First-principles data

When orthorhombic Rh2Sc3Y (space group Pmc21) is calculated with r2SCAN, the cell volume per atom is 21.0 Å3/atom.

When monoclinic TiCaCsF6 (space group C2/m) is calculated with r²SCAN+U, the cell volume per atom is 18.4 Å3/atom.

When orthorhombic SnNbMg14 (space group Amm2) is calculated with r2SCAN, the cell volume per atom is 21.9 Å3/atom.

When hexagonal PtLaGe (space group P-6m2) is calculated with r2SCAN, the cell volume per atom is 23.0 Å3/atom.

We ran r2SCAN on monoclinic AlPt2Ba2 (space group C2/c) and found that its cell volume per atom is 26.2 Å3/atom.

When monoclinic MoF5 (space group C2/m) is calculated with r²SCAN+U+rVV10, the cell volume per atom is 13.3 Å3/atom. Experiment gives it a volume of 14.65 Å³/atom (diffraction).

When monoclinic SnZrSi2O7 (space group C2) is calculated with r2SCAN, the cell volume per atom is 12.8 Å3/atom.

We ran r2SCAN on Ba6PtZn (space group P-31c) and found that its cell volume per atom is 53.1 Å3/atom.

We ran r2SCAN on SrNpZrO6 (space group P-31c) and found that its cell volume per atom is 15.7 Å3/atom.

We ran r2SCAN on NaLiPuO3 (space group P21/m) and found that its cell volume per atom is 13.2 Å3/atom.

When triclinic CsNaFe9P6O24F2 (space group P-1) is calculated with r²SCAN+U, the cell volume per atom is 12.2 Å3/atom.

We ran r2SCAN on rhombohedral NaMgC2O6 (space group R-3) and found that its cell volume per atom is 10.8 Å3/atom.

When tetragonal Sn2TaTi5 (space group P-4m2) is calculated with r2SCAN, the cell volume per atom is 18.2 Å3/atom.

We ran r²SCAN+rVV10 on Sr2HgUS5 (space group Cmc21) and found that its cell volume per atom is 24.6 Å3/atom.

When trigonal RuLiCs2Br6 (space group P-3m1) is calculated with r²SCAN+rVV10, the cell volume per atom is 30.2 Å3/atom.

We ran r²SCAN+rVV10 on orthorhombic Sr2GeSbTe5 (space group Cmc21) and found that its cell volume per atom is 33.2 Å3/atom.

We ran r2SCAN on orthorhombic Au3CuCa2 (space group Fmmm) and found that its cell volume per atom is 21.8 Å3/atom.

We ran r²SCAN+rVV10 on monoclinic C8H10O3 (space group P21) and found that its cell volume per atom is 8.5 Å3/atom. As measured, it has a volume of 9.18 Å³/atom (200 K, diffraction).

When orthorhombic AlY2La (space group Immm) is calculated with r2SCAN, the cell volume per atom is 30.3 Å3/atom.

When tetragonal CoSc2YLa (space group P4/mmm) is calculated with r2SCAN, the cell volume per atom is 26.5 Å3/atom.

When orthorhombic ScAgF5 (space group Immm) is calculated with r2SCAN, the cell volume per atom is 15.3 Å3/atom.

When monoclinic InSCl (space group P21/c) is calculated with r²SCAN+rVV10, the cell volume per atom is 24.5 Å3/atom.

When Hf3Nb3Ru10B4 (space group Amm2) is calculated with r2SCAN, the cell volume per atom is 13.6 Å3/atom.

When hexagonal Ce2RbSe3 (space group P63/mmc) is calculated with r²SCAN+rVV10, the cell volume per atom is 30.8 Å3/atom.

We ran r²SCAN+rVV10 on hexagonal BiPtBa (space group P63/mmc) and found that its cell volume per atom is 30.9 Å3/atom.

We ran r²SCAN+rVV10 on LiTl2NpSe4 (space group P2/m) and found that its cell volume per atom is 26.7 Å3/atom.

We ran r2SCAN on monoclinic Ho(CH3ON)2(HCO2)3 (space group C2) and found that its cell volume per atom is 9.8 Å3/atom. Experiment gives Ho(CH3ON)2(HCO2)3 (C2) a volume of 9.94 Å³/atom (293 K, diffraction).

We ran r²SCAN+rVV10 on (H3O)Sc(H5O2)F5·2H2O (space group Pc) and found that its cell volume per atom is 8.9 Å3/atom.

We ran r²SCAN+rVV10 on monoclinic SnY4AsSe2 (space group P2/m) and found that its cell volume per atom is 25.6 Å3/atom.

We ran r²SCAN+U on triclinic Fe4OF6 (space group P-1) and found that its cell volume per atom is 11.5 Å3/atom.

We ran r²SCAN+rVV10 on AsTe3 (space group R-3m) and found that its cell volume per atom is 28.4 Å3/atom.

When orthorhombic MnNiCuO4 (space group Imma) is calculated with r²SCAN+U, the cell volume per atom is 10.2 Å3/atom.